Calculated properties

According to rev-vdW-DF2, ordered Hf₀.₈Zr₀.₂Se₁.₆Te₀.₄ in P3m1 has an electronic DOS in a window of about ±0.4 eV centered on the Fermi energy of 0.197 states/eV per atom.
At the r²SCAN level, VAu4 in C2/m (-2.4% biaxial strain in the (001) plane, other dimensions held) shows an electronic DOS in a window of about ±0.4 eV centered on the Fermi energy of 0.464 states/eV per atom, a maximum local spin moment of 2.346 μB, a strain energy of 21.11 meV atom⁻¹ and a mean in-plane stress σ_∥ (positive = tensile) of -8.896 GPa. In experiments on unstrained VAu4 (I4/m), the ordered moment is 1 μB (for V, pulsed-field magnetization).
According to rev-vdW-DF2, HfNbMo₂S₈ in P6̄m2 has an electronic DOS in a window of about ±0.4 eV centered on the Fermi energy of 0.289 states/eV per atom.
According to r²SCAN, WAlO₄ in Immm (external pressure of 15 GPa) (remark: doubtful: the cells may differ in a second way, such as a distortion that only some of them made, so their differences needn't come from the stated change) has an electronic DOS in a window of about ±0.4 eV centered on the Fermi energy of 0.470 states/eV per atom.